Calculated properties

At the DFT-HSE06 level, tetragonal EuSb2O4I (space group P4/mmm) shows a volume of 17.5 Å³/atom.

At the PET-OMAD-S (machine-learned potential) level, HfIr2In (space group Fm-3m) (remark: doubtful: the cell is unstable against strain in DFT) shows an elastic constant C11 of 106.2 GPa, an elastic constant C12 of 259.1 GPa and an elastic constant C44 of 111.5 GPa.

At the HSE12 level, tetragonal HfRh2Pt (space group P4/mmm) shows a lowest optical phonon at the zone centre (negative if imaginary) of 127.4 cm⁻¹.

At the DFT-PBEsol level, ZrMo2SiC4 (space group P3m1) (+0.5% biaxial strain in the (10-10) plane) shows a volume of 12.7 Å³/atom.

At the SevenNet-l3i5 (machine-learned potential) level, Ta2Mo (space group P-3m1) shows a volume of 17.4 Å³/atom.

At the DFT-PBEsol level, tetragonal zircon BiVO4 (space group I41/amd) (+1.6% biaxial strain in the (001) plane) (remark: doubtful: two programs disagree under PBEsol) shows a static dielectric constant of 53.7. Experiment gives unstrained BiVO4 (C2/c) a static permittivity of 68 (polycrystal, microwave measurement at 5 GHz).

At the r2SCAN+D3(BJ) level, trigonal Hf4SnS6Se4 (space group P3m1) shows a volume of 23.7 Å³/atom.

According to DFT-HSE06, orthorhombic V6Mo3MnCr2 (space group Cmmm) has a volume of 13.0 Å³/atom.